Computed values

Ca2SiZn (Fm-3m, No. 225); DFT-HSE06; V/N 24 Å^3/atom
C18H14O2S2 (P-1, No. 2), at 2 GPa; r2SCAN+D3(BJ)-ATM; V/N 9 Å^3/atom; vs lab value: C18H14O2S2 (P-1) at ambient pressure: volume = 10.94 Å³/atom (293 K, diffraction)
ordered SnS0.4Se0.2Te0.4 (C2/m, No. 12); DFT-r2SCAN; V/N 28 Å^3/atom
Hf2VS6 (R-3), at 3 GPa; rev-vdW-DF2; V/N 19 Å^3/atom
CrMn3V2 (R-3m, No. 166); DFT-PBEsol; V/N 12 Å^3/atom
Ag2AlTi (Fm-3m, No. 225); SOGGA; V/N 16 Å^3/atom
MoAgPt (Cmmm); r2SCAN+SOC; V/N 16 Å^3/atom
Cl5La3O4Ti (Pnma, No. 62), biaxial ε∥ = -3%, (100) plane; DFT-HSE06; V/N 19 Å^3/atom